Simulation summary

LDA (VWN) predicts that a neutral Mg antisite on the Pt site in rhombohedral LiMg2Pt [R-3m] (+2% biaxial strain in the (111) plane, 32-atom supercell) has a mean density of states in a window of roughly ±0.4 eV centred on EF of 0.365 states/eV per atom. PBEsol predicts that orthorhombic Mo3WSi8 [Immm] has a mean density of states in a window of roughly ±0.4 eV centred on EF of 0.127 states/eV per atom. When Pb2Bi2Te5 (P-3m1) is measured, the formation enthalpy is -225 kJ/mol. r2SCAN+rVV10 gives monoclinic Pb2Bi2Te5 [Cm] (remark: doubtful: it includes the strain energy of another functional's geometry) an E_f of -0.30 eV atom⁻¹. PBEsol gives trigonal ZrTa2C3 [P-3m1] a mean density of states in a window of roughly ±0.2 eV centred on EF of 0.290 states/eV per atom. PBE+D3(BJ) gives a 2D form of 2H-WSSe (2-layer slab) a cleavage energy Ecl of 0.64 J/m2. As measured, bulk AlP (F-43m) has a smallest direct gap of 3.62 eV. HSE06@PBE gives the zinc-blende AlP (110) surface (film thickness 7.7 Å) a calculated direct band gap of 2.552 eV. PBE predicts that a (100) film of TiNiSi2 (about 8 Å thick (on the ordered crystal's own axes)) has an E_vac − EF of 4.28 eV. PBE gives the (111) surface of Pt3Au [Pm-3m] (6.9 Å film) a surface energy per unit area of 1.27 J/m2. r²SCAN predicts that Ru replacing Co (6-fold site) in cubic Ti4Co7Ge6 [Im-3m] (14.3% Ru doping) (remark: doubtful: the average over energy may be far from the value at the Fermi level itself, and can even change the other way) has a mean density of states in a window of roughly ±0.4 eV centred on EF of 0.417 states/eV per atom. PBEsol gives the (110) surface of Li2ZnGe [F-43m] (6.5 Å film) a mean density of states in a window of roughly ±0.2 eV centred on EF of 0.346 states/eV per atom. AM05 gives P substituting for O in rutile SnO2 [P42/mnm] (1 in 16) a net spin magnetisation per cell of 0.926 Bohr magnetons and a maximum local spin moment of 0.351 Bohr magnetons. PBEsol predicts that the rhombohedral Ga2Al3P2As3 (11-20) surface [R3m] (film thickness 5.9 Å) has a mean nearest-neighbour distance of 2.393 Å, a slab thickness d between the centres of the outermost atoms of 4.512 Å and a minimum nearest-neighbour distance of 2.323 Å. PBE gives rhombohedral PdAu [R-3m] a mean density of states in a window of roughly ±0.2 eV centred on EF of 0.631 states/eV per atom and an average band velocity magnitude at EF of 5.248 10⁵ m/s. HSE06 predicts that Bi replacing W in a sheet of WTe2 (-0.75% in-plane biaxial strain, 14.3% Bi doping) (remark: doubtful) has a net spin magnetisation per cell of 0.500 Bohr magnetons and a maximum local spin moment of 0.056 Bohr magnetons. r²SCAN gives a neutral vacancy on the Pt sublattice in FeSi-type PtAl (32-site supercell) a mean density of states in a window of roughly ±0.4 eV centred on EF of 0.232 states/eV per atom. revPBE+D3 predicts that rhombohedral BiSbSeTe2 [R3m] has a calculated direct band gap of 0.271 eV. r²SCAN predicts that triclinic Mg4SnGeSi2N8 [P1] has a mean separation ⟨d⟩ between tin and its 4 closest neighbors of 2.043 Å. PBE+D3(BJ) predicts that a neutral vacancy on the Mo sublattice (next to 2 S and 4 Se) in monoclinic WMoS2Se2 [Pm] (24-site supercell) has a calculated E_gap (HOMO-LUMO) of 0.000 eV. PBEsol gives hexagonal TaNbN2 [P-6] an E_f of -1.37 eV atom⁻¹. LDA predicts that the (100) surface of TiAsTe [Immm] (7.1 Å film) (remark: doubtful) has a mean density of states in a window of roughly ±0.2 eV centred on EF of 0.520 states/eV per atom. PET-OMAD-S (machine-learned potential) gives a 2D form of Bi2Br5Cl (remark: doubtful: the cell and its end members may not have kept one structure) a mixing energy relative to isostructural BiBr3 and BiCl3 sheets of 0.409 meV per atom. Experiment gives LaOH (P4/nmm) a = 8.076, c = 5.726 Å (synchrotron X-ray powder diffraction). PBE gives tetragonal LaOH [P4/nmm] a unit-cell parameter a of 8.083 Å and a lattice constant c of 5.717 Å. PBE predicts that the trigonal Zn2SeTe (11-20) surface [P3m1] (film thickness 4.2 Å) has a surface energy per unit area of 0.16 J/m2. MACE-MPA-0 (machine-learned potential) predicts that Li2N2S3O3 [C2] has a bulk elastic modulus of 22 GPa.